* AcTe [Fm-3m, #225]: GGA-PBE formation energy from the elements -1.50 eV per atom
* Tl3IBr2 [P4/mmm, #123]: r2SCAN+rVV10 formation energy from the elements -0.87 eV per atom
* InHf2SbO8 [Pc, #7]: r²SCAN formation energy from the elements -2.73 eV per atom
* Rh6SiAsP [I4mm, #107]: r²SCAN formation energy from the elements -0.71 eV per atom
* NaSbAsF7 [P1, #1]: r²SCAN formation energy from the elements -2.50 eV per atom
* LaRu2Si2 [I4/mmm, #139]: GGA-PBE formation energy from the elements -0.87 eV per atom
* LuYTi4Ge2 [Amm2]: r²SCAN formation energy from the elements -0.59 eV per atom
* NaRa3SbO6 [C2/c]: r²SCAN formation energy from the elements -2.25 eV per atom
* LaHfIr2 [Cmcm, #63]: r2SCAN+rVV10 formation energy from the elements -0.84 eV per atom
* NbO [Pm-3m]: r²SCAN formation energy from the elements -2.22 eV per atom [measured: formation enthalpy = -405.8 kJ/mol (298 K)]
* BaNb2O3(PO4)2 [R-3c, #167]: r²SCAN formation energy from the elements -2.87 eV per atom
* NbSn2 [Fddd, #70]: r2SCAN+rVV10 formation energy from the elements -0.16 eV per atom
* lautite (CuAsS): r2SCAN+rVV10 formation energy from the elements -0.24 eV per atom [measured: formation enthalpy = -64.3 kJ/mol (at 298 K, by electromotive force measurements)]
* Ca3Si4 [C2/c, #15]: r²SCAN formation energy from the elements -0.51 eV per atom [measured: Ca3Si4 (P63/m): formation enthalpy = -284.2 kJ/mol (powder, 298 K, Knudsen effusion mass spectrometry and microbalance)]
* Tb2Ni2Al [Immm, #71]: r²SCAN formation energy from the elements -0.54 eV per atom
* LiSr2PdH5 [Pmmm, #47]: r²SCAN formation energy from the elements -0.57 eV per atom